DFT results

DFT (PBEsol) gives Ge-doped polar orthorhombic (Pca2_1) ZrO2 with Ge on 6.25% of the cation sites and uncompensated vacancies on 3.12% of the O sites (unstressed, disorder represented by a single Zr30Ge2O62 quasirandom cell) (remark: not checked against measurements) a lattice parameter a of 5.269 Å, a unit-cell parameter b of 5.040 Å and a cell parameter c of 5.097 Å.
r2SCAN meta-GGA gives YZnSn2 (P4/nmm) a lattice parameter a of 4.334 Å and a cell parameter along the c axis of 9.908 Å.
DFT (PBEsol) predicts that AuLa (No. 63) (a < c < b) has a lattice parameter a of 3.937 Å, a b-axis lattice constant of 11.375 Å and a cell parameter along the c axis of 4.756 Å. Experimentally, it has a = 3.95, b = 11.2, c = 4.78 Å (on the paper's own axes).
r²SCAN+rVV10 gives perovskite-phase SrTiO3 with Nb occupying 1 of the Ti sites and N occupying 1 of the O sites in 4 formula units (lowest-energy configuration found, zero stress, space group P4, pseudocubic axes with a ≤ b ≤ c) (remark: not checked against measurements) a lattice parameter a of 3.898 Å, a b lattice parameter of 3.898 Å, a unit-cell edge length c of 4.015 Å, a V_cell/Z of 61.00 Å3 and a ⟨B–X–B⟩ angle (B = octahedral cation, X = bridging anion) of 169.9 °.
r²SCAN+rVV10 predicts that zinc blende GaN with Hf on 12.5% of the cation sites and compensating vacancies on 4.17% of the cation sites (stress-free, one quasi-random Ga40Hf6N48 cell) (remark: not checked against measurements) has a lattice parameter a of 4.530 Å.
DFT (PBEsol) gives perovskite-phase CaTiO3 with Hf occupying 4 of the Ti sites in 8 formula units (one SQS supercell relaxed to zero stress, P1 symmetry, pseudocubic a ≤ b ≤ c) (remark: not checked against measurements) a lattice parameter a of 3.893 Å, a b lattice parameter of 3.896 Å, a unit-cell edge length c of 3.908 Å, a V_cell/Z of 59.25 Å3, a ⟨B–X–B⟩ angle (B = octahedral cation, X = bridging anion) of 148.9 ° and a maximum angular distortion of the unit cell from 90° of 1.6 °.
r²SCAN+rVV10 gives h-BN-like GaN with 18.8% Ti and 6.25% compensating vacancies on the cation sublattice, constrained to be planar (unstressed, disorder represented by a single Ga36Ti9N48 quasirandom cell) (remark: not checked against measurements) a lattice parameter a of 3.339 Å and a cell parameter c of 4.548 Å.
r²SCAN+rVV10 predicts that polar orthorhombic (Pca21) HfO2 with In on 6.25% of the cation sites and compensating vacancies on 1.56% of the O sites ((111) film at 0% biaxial strain, one quasi-random Hf30In2O63 cell) (remark: not checked against measurements) has a lattice parameter a of 5.239 Å, a unit-cell parameter b of 5.028 Å and a cell parameter c of 5.059 Å.
r²SCAN+rVV10 predicts that polar orthorhombic (Pca21) HfO2 with Y on 12.5% of the cation sites and compensating vacancies on 3.12% of the O sites ((111) film, +2% biaxial strain, one Hf28Y4O62 SQS) (remark: not checked against measurements) has a lattice parameter a of 5.272 Å, a unit-cell parameter b of 5.104 Å and a cell parameter c of 5.134 Å.
DFT (PBEsol) gives Ni2VAl (Fm-3m) (remark: the lattice has imaginary phonons at 295 K in one or more functionals) a lattice parameter a of 5.7316 Å. Experiment gives it a = 5.803 Å (experimental value quoted from da Rocha et al.).
DFT-LDA gives the 8-formula-unit anatase TiO2 supercell with 1 Zr substituted for Ti ((001)-oriented film under 0% biaxial strain, space group P-42m, axes of the ideal anatase cell with a ≤ b) (remark: not checked against measurements) a lattice parameter a of 3.768 Å, a b lattice parameter of 3.768 Å, a unit-cell edge length c of 9.634 Å and a V_cell/Z of 34.20 Å3.
DFT (PBEsol) predicts that polar orthorhombic (Pca21) Hf0.5Zr0.5O2 with Al on 18.8% of the cation sites and compensating vacancies on 4.69% of the O sites (stress-free, one quasi-random Hf13Zr13Al6O61 cell) (remark: not checked against measurements) has a lattice parameter a of 5.176 Å, a unit-cell parameter b of 4.969 Å and a cell parameter c of 5.057 Å.
DFT (PBEsol) gives wurtzite GaN with 25% Sc on the cation sublattice ((0001) film, +3% biaxial strain, one Ga36Sc12N48 SQS) (remark: not checked against measurements) a lattice parameter a of 3.366 Å and a cell parameter c of 5.049 Å.
RPBE gives D022 Al3Ti (I4/mmm) a lattice parameter a of 3.875 Å and a cell parameter along the c axis of 8.676 Å. Experimentally, it has a = 3.85, c = 8.6 Å (TiAl3 type (DO22)).
r²SCAN+rVV10 gives Hf0.5Zr0.5O2 (polar orthorhombic, Pca2_1) with Sc on 6.25% of cation sites and O-site vacancies of which 1.56% of O sites are compensating and 3.12% uncompensated (unstressed, disorder represented by a single Hf15Zr15Sc2O61 quasirandom cell) (remark: not checked against measurements) a lattice parameter a of 5.241 Å, a unit-cell parameter b of 5.036 Å and a cell parameter c of 5.059 Å.
r2SCAN meta-GGA predicts that GaN, layered hexagonal, buckling suppressed by constraint, Y dopant on 8.33% of cation sites (+1% biaxial strain relative to the wurtzite phase's (0001) plane, one Ga44Y4N48 SQS cell) (remark: not checked against measurements) has a lattice parameter a of 3.271 Å and a cell parameter c of 5.044 Å.
DFT-LDA gives the perovskite phase of SrHfO3 ((001) epitaxial film at a biaxial misfit strain of -3%, I4/mcm phase, pseudocubic axes chosen so that a ≤ b) (remark: not checked against measurements; its symmetry isn't settled) a lattice parameter a of 3.916 Å, a b lattice parameter of 3.916 Å, a unit-cell edge length c of 4.158 Å, a V_cell/Z of 63.75 Å3 and a ⟨B–X–B⟩ angle (B = octahedral cation, X = bridging anion) of 159.7 °.
r2SCAN meta-GGA predicts that rock salt Al0.67Sc0.33N with Ti on 6.25% of the cation sites and compensating vacancies on 2.08% of the cation sites (stress-free, one quasi-random Al28Sc16Ti3N48 cell) (remark: not checked against measurements) has a lattice parameter a of 4.233 Å.
r²SCAN+rVV10 gives a rutile cell of 8 TiO2 formula units with 4 Ti replaced with In and 2 O atoms removed (lowest arrangement found, stress-free, space group Imma, the ideal rutile cell's axes a ≤ b) (remark: not checked against measurements; the rutile cell is probably only metastable) a lattice parameter a of 4.726 Å, a b lattice parameter of 4.726 Å, a unit-cell edge length c of 3.190 Å, a V_cell/Z of 35.48 Å3 and a maximum angular distortion of the unit cell from 90° of 5.1 °.
r²SCAN+rVV10 predicts that wurtzite Zn0.67Mg0.33O with 8.33% Be on the cation sublattice (unstressed, disorder represented by a single Zn28Mg16Be4O48 quasirandom cell) (remark: not checked against measurements) has a lattice parameter a of 3.195 Å and a cell parameter c of 5.081 Å.
DFT-LDA predicts that the polar Pca2₁ phase of Hf0.5Zr0.5O2 with 6.25 cat.% Ge ((001) film, +1% biaxial strain, one Hf15Zr15Ge2O64 SQS) (remark: not checked against measurements) has a lattice parameter a of 5.266 Å, a unit-cell parameter b of 5.027 Å and a cell parameter c of 4.971 Å.
DFT-LDA predicts that the perovskite phase of SrTiO3 ((111) film clamped to the lattice of LaNiO3, space group C2/m, pseudocubic axes a ≤ b ≤ c) (remark: not checked against measurements) has a lattice parameter a of 3.802 Å, a b lattice parameter of 3.822 Å, a unit-cell edge length c of 3.822 Å, a V_cell/Z of 55.46 Å3, a ⟨B–X–B⟩ angle (B = octahedral cation, X = bridging anion) of 168.3 ° and a maximum angular distortion of the unit cell from 90° of 1.9 °.
DFT-LDA gives TiO2 with a rutile-type crystal structure ((111) epilayer with -1% strain along both in-plane directions, space group C2/m, axes as in undistorted rutile, ordered a ≤ b) (remark: not checked against measurements) a lattice parameter a of 4.518 Å, a b lattice parameter of 4.518 Å, a unit-cell edge length c of 2.923 Å, a V_cell/Z of 29.84 Å3 and a maximum angular distortion of the unit cell from 90° of 0.7 °.
DFT (PBEsol) gives YCo2Si2 (I4/mmm) a lattice parameter a of 3.8328 Å and a cell parameter along the c axis of 9.6722 Å. When YCo2Si2 (I4/mmm) is measured, a = 3.888, c = 9.734 Å (powder, X-ray diffraction).